Computed values

formula; symmetry; system; theory; remark; result; expt.
LiNbO3; C2/m; -; MACE-MPA-0 (machine-learned potential); -; E − E(R-3c) 12.46 meV/atom; -
ScInN2; C2/m; +1% biaxial strain in the (001) plane; PET-MAD-S 1.6 (machine-learned potential); -; atomic volume 12.1 Å³ per atom; -
tetragonal BaTiO3; P4mm; +1.5% biaxial strain in the (001) plane; PBEsol; -; "lattice parameter a 4.019 Å; lattice parameter c 3.970 Å; mass per unit volume 6.039 g/cm³; mean NN distance 2.108 Å; d_min(O–first shell) 1.863 Å; d_max from O to its first coordination shell 2.012 Å"; "unstrained BaTiO3 (tetragonal perovskite, P4mm): a = 3.992, c = 4.038 Å (300 K, high-resolution XRD); unstrained BaTiO3 (tetragonal, P4mm): density = 6.02 g/cm³ (calculated from crystal structure)"
TaNbNi2Al4; Cm; P = 7.5 GPa; WC; -; near-Fermi-level density of states (DOS, window half-width ≈ 0.2 eV) 0.747 states/eV per atom; -
CoFe; Cmmm; -1% uniaxial deformation along [001]; SCAN; -; atomic volume 11.1 Å³ per atom; unstrained CoFe (Pm-3m): volume = 11.66 Å³/atom (diffraction)
ordered Ge1.5Si1.5N4; Imm2; +2.25% uniaxial deformation along [100]; PBE; -; "d_max from N to its first coordination shell 2.015 Å; average transverse strain -0.389 %"; -
Ti3WIrCu5; Amm2; P = 6 GPa; r2SCAN+rVV10; -; near-Fermi-level density of states (DOS, window half-width ≈ 0.2 eV) 0.615 states/eV per atom; -
ordered Si0.5Ge0.125Sn0.375; Cm; -2% uniaxial deformation along [100]; r2SCAN; -; "total energy per atom referenced to zero strain 3.871 meV/atom; axial stress under uniaxial loading (tensile positive) -2.397 GPa"; -
MgF2; Pa-3; P = 5 GPa; HSE06; -; calculated minimum vertical band gap 9.669 eV; MgF2 (P42/mnm) at ambient pressure: band gap = 12.2 eV
Hf2Nb; P-3m1; P = 2 GPa; PBE; -; near-Fermi-level density of states (DOS, window half-width ≈ 0.2 eV) 0.969 states/eV per atom; -
ordered Ge0.125Si0.875; R3; biaxially strained by +2.4% in the (0001) plane; r2SCAN; -; "near-Fermi-level density of states (DOS, window half-width ≈ 0.2 eV) 0.055 states/eV per atom; total energy per atom referenced to zero strain 12.99 meV/atom; mean in-plane stress σ∥ (positive = tensile) 4.458 GPa"; -
W2MoSi6; C222; -; PBEsol; -; "lattice parameter a 4.576 Å; cell length b 7.933 Å; lattice parameter c 6.593 Å; mass per unit volume 8.771 g/cm³; mean NN distance 2.556 Å; d_min(Mo–first shell) 2.564 Å"; -
hcp Ni; -; -; r2SCAN; -; minimum optical phonon frequency ω_min at the Γ point (imaginary modes negative) 110.7 cm-1; -
ordered Cd0.5Zn0.5S; P3m1; -2.4% uniaxial deformation along [0001]; PBE; -; atomic volume 22.7 Å³ per atom; -
SnSiO4; P-421m; -; PET-MAD-S 1.6+D3(BJ) (machine-learned potential); -; "Voigt–Reuss–Hill shear modulus 139.7 GPa; VRH Young's modulus 352.0 GPa; C11 318.7 GPa; C12 182.7 GPa; C13 166.6 GPa; C33 592.7 GPa"; -
La2YScO6; P3m1; -; PBE; -; "mass per unit volume 5.744 g/cm³; mean NN distance 2.264 Å; lattice parameter a 3.769 Å; lattice parameter c 11.93 Å; average nearest-neighbor distance at the 4-coordinate Sc site 2.147 Å"; -
Hf2ZrTiSi4; Pm; biaxially strained by +1.6% in the (010) plane; RPBE; -; near-Fermi-level density of states (DOS, window half-width ≈ 0.2 eV) 0.287 states/eV per atom; -
ordered Cd0.25Mg0.75O; P-4m2; -; PBE0@PBE; -; calculated band-gap energy 3.91 eV; -
Mg2GeSiO6; R3; -; rigid-ion Morse (force field); -; bulk modulus B 194 GPa; -
B2NP; P-4m2; -; RPBE; -; calculated band-gap energy 0.61 eV; -
zinc-blende CoN; -; -1.2% uniaxial deformation along [111]; PET-OMAD-S (machine-learned potential); without LO-TO splitting; top zone-centre optical mode 629 cm-1; -
ordered Hf0.2Zr0.8O2; I4/m; -; PBE; -; "Voigt–Reuss–Hill shear modulus 105.2 GPa; VRH Young's modulus 275.0 GPa; C11 470.6 GPa; C12 149.8 GPa; C13 94.54 GPa"; -
La2ScAlO6; P4/mmm; -; r2SCAN; -; calculated minimum vertical band gap 3.393 eV; -
Ti3Zn; Pmm2; -; WC; -; calculated band-gap energy 0.00 eV; -
Rb2S3; Cmc21; -1% biaxial strain in the (100) plane; PBE; -; atomic volume 31.7 Å³ per atom; unstrained Rb2S3 (Cmc21): volume = 30.28 Å³/atom (diffraction)
Ni2PAs; P-6m2; +3% biaxial strain in the (0001) plane, other dimensions held; PBEsol; -; minimum optical phonon frequency ω_min at the Γ point (imaginary modes negative) 68.99 cm-1; -
NaAuTe; P63/mmc; -; TPSS; doubtful: it includes the strain energy of another functional's geometry; enthalpy of formation -0.47 eV per atom; -
W2AlN3; P3m1; -; PBE; -; near-Fermi-level density of states (DOS, window half-width ≈ 0.4 eV) 0.548 states/eV per atom; -
WHfO4; Cmmm; -; PBE; -; "mass per unit volume 9.689 g/cm³; mean NN distance 2.045 Å; lattice parameter a 6.819 Å; cell length b 6.997 Å; lattice parameter c 3.063 Å; average nearest-neighbor distance at the 6-coordinate Hf site 2.080 Å"; -
VWN2; Imm2; biaxially strained by +2% in the (010) plane; PET-OMAD-S (machine-learned potential); -; atomic volume 9.5 Å³ per atom; -
Bi2TiWO8; C2; -1.2% uniaxial strain along [010]; PBE; -; "direction-averaged hole mass mh (harmonic mean) 0.709 mₑ; total energy per atom referenced to zero strain 0.664 meV/atom; axial stress under uniaxial loading (tensile positive) -1.067 GPa"; -
La2MnSiO6; P4/mmm; -; PET-OMat-S (machine-learned potential); -; atomic volume 11.8 Å³ per atom; -